Formula & Space group & System & Theory & Volume [Å³ per atom] & experiment \\
\hline
orthorhombic Au₂GaSb & Pmn2₁, No. 31 & - & GGA-PBE & 21.2 & - \\
NaLaTi2O6 & I-42m & +1.2% biaxial strain in the (001) plane & GGA-PBEsol & 11.6 & - \\
orthorhombic GeSiSn₂ & Pmm2, No. 25 & +1% biaxial strain in the (001) plane & PET-OMat-S (machine-learned potential) & 29.2 & - \\
rhombohedral magnesium germanium nitride & R3m, No. 160 & at 10 GPa & GGA-PBEsol & 11.3 & - \\
SiO2 & P213 & - & non-SCC DFTB (tight binding) & 14.1 & volume 15.29 Å³/atom (diffraction) \\
orthorhombic MgPbSn & Fmmm, No. 69 & - & DFT-LDA & 25.5 & - \\
rhombohedral bismuth chromite & R32, No. 155 & - & GGA-PBEsol & 12.6 & BiCrO3 (C2/c): volume 11.77 Å³/atom (80 K, diffraction) \\
Ni2AuSn & Cmcm & -2.4% uniaxial strain along [100] & GGA-PBEsol & 14.2 & - \\
CoNiAl2 & Pmm2 & +1% uniaxial strain along [001] & PET-MAD-S 1.6 (machine-learned potential) & 12.1 & - \\
trigonal Br₁₂PtRb₄Ti & P3̄m1, No. 164 & +1.6% biaxial strain in the (0001) plane & GGA-PBEsol & 33.0 & - \\
tetragonal Cu₃NbTi & I4mm, No. 107 & +1.5% biaxial strain in the (001) plane & GGA-PBEsol & 13.8 & - \\
Bi2Se & P-3m1 & +3.6% uniaxial strain along [11-20] & PBE+D3(BJ) & 30.5 & - \\
orthorhombic CN₄Si₂ & Aea2, No. 41 & +1% biaxial strain in the (001) plane & GFN1-xTB (tight binding) & 14.5 & - \\
tetragonal Ag₂Si₂Sr & I4/mmm, No. 139 & +1% biaxial strain in the (001) plane & PBE+D3 & 20.2 & unstrained Ag2Si2Sr (I4/mmm): volume 20.11 Å³/atom (diffraction) \\
tetragonal B₂Te₅ & I4/m, No. 87 & - & RPBE & 30.6 & - \\
trigonal As₂Ga₃Sb & P3m1, No. 156 & - & PET-OMat-S (machine-learned potential) & 25.9 & - \\